{"compound": "LuYSiGeO7", "space_group": "P1", "method": "SevenNet-l3i5 (machine-learned potential)", "Hill shear modulus [GPa]": 54.03, "E_VRH [GPa]": 142.8, "maximum zone-centre phonon frequency ω_max of the modelled cell [cm^-1]": 969.6, "mixing enthalpy with respect to C2 YLuGe2O7 and C2 YLuSi2O7 [meV per atom]": 5.647, "Poisson's ratio (Voigt–Reuss–Hill average)": 0.322, "longitudinal wave speed cL in a polycrystal [km s⁻¹]": 6.225}
{"compound": "cubic NbCsO3", "method": "PBEsol", "Hill shear modulus [GPa]": 118.4, "E_VRH [GPa]": 291.6, "second-order elastic constant C11 [GPa]": 353.3, "second-order elastic constant C12 [GPa]": 94.48, "second-order elastic constant C44 [GPa]": 111.6, "Poisson's ratio (Voigt–Reuss–Hill average)": 0.231}
{"compound": "Sn3GeSi4C8", "space_group": "R3m", "method": "PET-OMat-S (machine-learned potential)", "Hill shear modulus [GPa]": 123.4, "E_VRH [GPa]": 295.1, "second-order elastic constant C11 [GPa]": 342.1, "second-order elastic constant C12 [GPa]": 78.10, "second-order elastic constant C13 [GPa]": 58.23, "second-order elastic constant C33 [GPa]": 383.3}
{"compound": "Ga3AlBe2O8", "space_group": "Pm", "method": "MACE-MPA-0 (machine-learned potential)", "Hill shear modulus [GPa]": 55.74, "E_VRH [GPa]": 147.9, "maximum zone-centre phonon frequency ω_max of the modelled cell [cm^-1]": 820.5, "mixing enthalpy with respect to P21/m BeGa2O4 and P21/m BeAl2O4 [meV per atom]": 6.121, "Poisson's ratio (Voigt–Reuss–Hill average)": 0.326, "longitudinal wave speed cL in a polycrystal [km s⁻¹]": 7.365}
{"compound": "Mg2SiGeO6", "space_group": "R3", "method": "SevenNet-0 (machine-learned potential)", "Hill shear modulus [GPa]": 93.72, "E_VRH [GPa]": 238.8, "maximum zone-centre phonon frequency ω_max of the modelled cell [cm^-1]": 725.5, "mixing enthalpy with respect to R-3 MgSiO3 and R-3 MgGeO3 [meV per atom]": 9.122, "Poisson's ratio (Voigt–Reuss–Hill average)": 0.274, "longitudinal wave speed cL in a polycrystal [km s⁻¹]": 8.417}
{"compound": "Si7Ge", "space_group": "P-43m", "method": "AM05", "Hill shear modulus [GPa]": 60.64, "E_VRH [GPa]": 148.5, "ΔE_mix vs. Fd-3m Si and Fd-3m Ge [meV per atom]": 7.958, "Poisson's ratio (Voigt–Reuss–Hill average)": 0.224, "Vickers hardness (empirical model) [GPa]": 9.157, "longitudinal wave speed cL in a polycrystal [km s⁻¹]": 7.894}
{"compound": "Ga5N2Sb3", "space_group": "C2", "method": "MACE-MPA-0 (machine-learned potential)", "Hill shear modulus [GPa]": 21.13, "E_VRH [GPa]": 56.08, "maximum zone-centre phonon frequency ω_max of the modelled cell [cm^-1]": 376.6, "Poisson's ratio (Voigt–Reuss–Hill average)": 0.327, "longitudinal wave speed cL in a polycrystal [km s⁻¹]": 3.744, "polycrystalline transverse sound velocity [km s⁻¹]": 1.898}
{"compound": "W2GeSi3", "space_group": "Imma", "method": "MACE-MPA-0 (machine-learned potential)", "Hill shear modulus [GPa]": 184.4, "E_VRH [GPa]": 452.5}
{"compound": "Pb3Sn9O16", "space_group": "C222", "method": "PBEsol", "Hill shear modulus [GPa]": 14.28, "E_VRH [GPa]": 39.15, "maximum zone-centre phonon frequency ω_max of the modelled cell [cm^-1]": 571.7, "mixing enthalpy with respect to P42/mbc Pb3O4 and P42/mbc Sn3O4 [meV per atom]": 164.7, "Poisson's ratio (Voigt–Reuss–Hill average)": 0.371, "longitudinal wave speed cL in a polycrystal [km s⁻¹]": 3.240}
{"compound": "Ta2AsP", "space_group": "Imm2", "method": "PET-OMAD-S (machine-learned potential)", "Hill shear modulus [GPa]": 99.75, "E_VRH [GPa]": 254.9}
{"compound": "Ag3V", "space_group": "Pm-3m", "method": "MACE-MPA-0 (machine-learned potential)", "Hill shear modulus [GPa]": 22.04, "E_VRH [GPa]": 60.09, "second-order elastic constant C11 [GPa]": 86.10, "second-order elastic constant C12 [GPa]": 66.93, "second-order elastic constant C44 [GPa]": 38.08, "Poisson's ratio (Voigt–Reuss–Hill average)": 0.363}
{"compound": "Ti2GeO6", "space_group": "C2", "method": "SevenNet-l3i5 (machine-learned potential)", "Hill shear modulus [GPa]": 16.26, "E_VRH [GPa]": 36.06, "maximum zone-centre phonon frequency ω_max of the modelled cell [cm^-1]": 958.6, "mixing enthalpy with respect to P3221 GeO2 and P3221 TiO2 [meV per atom]": -7.255, "Poisson's ratio (Voigt–Reuss–Hill average)": 0.109, "longitudinal wave speed cL in a polycrystal [km s⁻¹]": 3.742}
{"compound": "CoNi4", "space_group": "C2/m", "method": "EAM (force field)", "Hill shear modulus [GPa]": 80.82, "E_VRH [GPa]": 210.8, "Poisson's ratio (Voigt–Reuss–Hill average)": 0.304, "longitudinal wave speed cL in a polycrystal [km s⁻¹]": 5.676, "polycrystalline transverse sound velocity [km s⁻¹]": 3.012, "θD^el [K]": 451.3}
{"compound": "CoTi", "space_group": "Pm-3m", "method": "EAM (force field)", "Hill shear modulus [GPa]": 29.99, "E_VRH [GPa]": 83.49, "second-order elastic constant C11 [GPa]": 132.6, "second-order elastic constant C12 [GPa]": 127.3, "second-order elastic constant C44 [GPa]": 87.65, "Poisson's ratio (Voigt–Reuss–Hill average)": 0.392, "expt.": "shear modulus = 54 GPa, Young's modulus = 143 GPa, C11 = 203 GPa (rectangular parallelepiped resonance), C12 = 129 GPa (rectangular parallelepiped resonance), C44 = 68 GPa (rectangular parallelepiped resonance)"}
{"compound": "NaLiS2", "space_group": "C2/m", "method": "PET-OMat-S (machine-learned potential)", "Hill shear modulus [GPa]": 16.35, "E_VRH [GPa]": 40.50, "Poisson's ratio (Voigt–Reuss–Hill average)": 0.239, "longitudinal wave speed cL in a polycrystal [km s⁻¹]": 4.844, "polycrystalline transverse sound velocity [km s⁻¹]": 2.838, "θD^el [K]": 349.6}
{"compound": "PbSiGe2", "space_group": "R3m", "method": "MACE-MPA-0 (machine-learned potential)", "Hill shear modulus [GPa]": 19.12, "E_VRH [GPa]": 50.55, "second-order elastic constant C11 [GPa]": 70.99, "second-order elastic constant C12 [GPa]": 31.55, "second-order elastic constant C13 [GPa]": 33.94, "second-order elastic constant C33 [GPa]": 87.22}
{"compound": "CuGaPCl", "space_group": "R3m", "method": "SevenNet-l3i5+D3(BJ) (machine-learned potential)", "Hill shear modulus [GPa]": 25.90, "E_VRH [GPa]": 68.23, "second-order elastic constant C11 [GPa]": 113.7, "second-order elastic constant C12 [GPa]": 47.27, "second-order elastic constant C13 [GPa]": 37.04, "second-order elastic constant C33 [GPa]": 94.46}
{"compound": "Cd5S2Se2Te", "space_group": "I-4m2", "method": "Stillinger-Weber (force field)", "Hill shear modulus [GPa]": 30.67, "E_VRH [GPa]": 77.17, "second-order elastic constant C11 [GPa]": 92.90, "second-order elastic constant C12 [GPa]": 27.31, "second-order elastic constant C13 [GPa]": 37.45, "second-order elastic constant C33 [GPa]": 88.36}
{"compound": "NbCs2SbO6", "space_group": "Fm-3m", "method": "MACE-MPA-0 (machine-learned potential)", "Hill shear modulus [GPa]": 94.08, "E_VRH [GPa]": 228.7, "maximum zone-centre phonon frequency ω_max of the modelled cell [cm^-1]": 631.0, "Poisson's ratio (Voigt–Reuss–Hill average)": 0.216, "longitudinal wave speed cL in a polycrystal [km s⁻¹]": 6.276, "polycrystalline transverse sound velocity [km s⁻¹]": 3.779}
{"compound": "Ni2FeMn", "space_group": "I-4m2", "method": "SevenNet-l3i5 (machine-learned potential)", "Hill shear modulus [GPa]": 65.31, "E_VRH [GPa]": 176.0, "second-order elastic constant C11 [GPa]": 237.0, "second-order elastic constant C12 [GPa]": 184.8, "second-order elastic constant C13 [GPa]": 168.3, "second-order elastic constant C33 [GPa]": 220.5}
{"compound": "Mg3ZnSe4", "space_group": "Pm-3m", "method": "PBEsol", "Hill shear modulus [GPa]": 42.59, "E_VRH [GPa]": 106.0, "second-order elastic constant C11 [GPa]": 129.2, "second-order elastic constant C12 [GPa]": 38.92, "second-order elastic constant C44 [GPa]": 40.97}
{"compound": "Sn5SiGe6", "space_group": "P3m1", "method": "MACE-MPA-0 (machine-learned potential)", "Hill shear modulus [GPa]": 22.93, "E_VRH [GPa]": 60.02, "second-order elastic constant C11 [GPa]": 78.64, "second-order elastic constant C12 [GPa]": 38.94, "second-order elastic constant C13 [GPa]": 32.19, "second-order elastic constant C33 [GPa]": 109.5}
{"compound": "CdPbSe2", "space_group": "Pmn2_1", "method": "PET-OMat-S (machine-learned potential)", "Hill shear modulus [GPa]": 12.79, "E_VRH [GPa]": 34.18, "Poisson's ratio (Voigt–Reuss–Hill average)": 0.336, "longitudinal wave speed cL in a polycrystal [km s⁻¹]": 2.711, "polycrystalline transverse sound velocity [km s⁻¹]": 1.348, "θD^el [K]": 148.0}
{"compound": "PbSnGe2Se2S2", "space_group": "P1", "method": "SevenNet-0 (machine-learned potential)", "Hill shear modulus [GPa]": 8.88, "E_VRH [GPa]": 23.74, "maximum zone-centre phonon frequency ω_max of the modelled cell [cm^-1]": 234.4, "Poisson's ratio (Voigt–Reuss–Hill average)": 0.336, "longitudinal wave speed cL in a polycrystal [km s⁻¹]": 2.558, "polycrystalline transverse sound velocity [km s⁻¹]": 1.271}
{"compound": "Al2PAs", "space_group": "Cm", "method": "MACE-MPA-0+D3(BJ) (machine-learned potential)", "Hill shear modulus [GPa]": 39.53, "E_VRH [GPa]": 104.3, "Poisson's ratio (Voigt–Reuss–Hill average)": 0.320, "Vickers hardness (empirical model) [GPa]": 5.969}
{"compound": "NbTaN2", "space_group": "Imm2", "method": "PET-MAD-S 1.6 (machine-learned potential)", "Hill shear modulus [GPa]": 215.4, "E_VRH [GPa]": 512.1, "Poisson's ratio (Voigt–Reuss–Hill average)": 0.189, "longitudinal wave speed cL in a polycrystal [km s⁻¹]": 6.960, "polycrystalline transverse sound velocity [km s⁻¹]": 4.312, "θD^el [K]": 640.0}
{"compound": "PdAg3", "space_group": "Pm-3m", "method": "EAM (force field)", "Hill shear modulus [GPa]": 36.69, "E_VRH [GPa]": 99.23, "maximum zone-centre phonon frequency ω_max of the modelled cell [cm^-1]": 186.2, "ΔE_mix vs. Fm-3m Ag and Fm-3m Pd [meV per atom]": 60.54, "Poisson's ratio (Voigt–Reuss–Hill average)": 0.352, "longitudinal wave speed cL in a polycrystal [km s⁻¹]": 3.839}
{"compound": "Ga2ScAlO6", "space_group": "R3", "method": "MACE-MPA-0 (machine-learned potential)", "Hill shear modulus [GPa]": 86.70, "E_VRH [GPa]": 225.5, "maximum zone-centre phonon frequency ω_max of the modelled cell [cm^-1]": 663.6, "mixing enthalpy with respect to R32 GaAlO3 and R32 GaScO3 [meV per atom]": 6.889, "Poisson's ratio (Voigt–Reuss–Hill average)": 0.300, "longitudinal wave speed cL in a polycrystal [km s⁻¹]": 7.748}
{"compound": "Co2Fe3", "space_group": "Fmmm", "method": "EAM (force field)", "Hill shear modulus [GPa]": 70.61, "E_VRH [GPa]": 187.8, "Poisson's ratio (Voigt–Reuss–Hill average)": 0.330, "longitudinal wave speed cL in a polycrystal [km s⁻¹]": 5.788, "polycrystalline transverse sound velocity [km s⁻¹]": 2.918, "θD^el [K]": 432.4}
{"compound": "AlIn2BP4", "space_group": "Cm", "method": "PET-OMat-S (machine-learned potential)", "Hill shear modulus [GPa]": 39.85, "E_VRH [GPa]": 101.7, "Poisson's ratio (Voigt–Reuss–Hill average)": 0.276, "Vickers hardness (empirical model) [GPa]": 6.018, "longitudinal wave speed cL in a polycrystal [km s⁻¹]": 5.736, "polycrystalline transverse sound velocity [km s⁻¹]": 3.191}
{"compound": "ZnMgSSe", "space_group": "P3m1", "method": "SevenNet-0 (machine-learned potential)", "Hill shear modulus [GPa]": 21.17, "E_VRH [GPa]": 56.16, "second-order elastic constant C11 [GPa]": 83.88, "second-order elastic constant C12 [GPa]": 40.92, "second-order elastic constant C13 [GPa]": 36.40, "second-order elastic constant C33 [GPa]": 89.47}
{"compound": "ZrHf2S2Se4", "space_group": "Cm", "method": "MACE-MPA-0+D3(BJ) (machine-learned potential)", "Hill shear modulus [GPa]": 25.92, "E_VRH [GPa]": 62.64}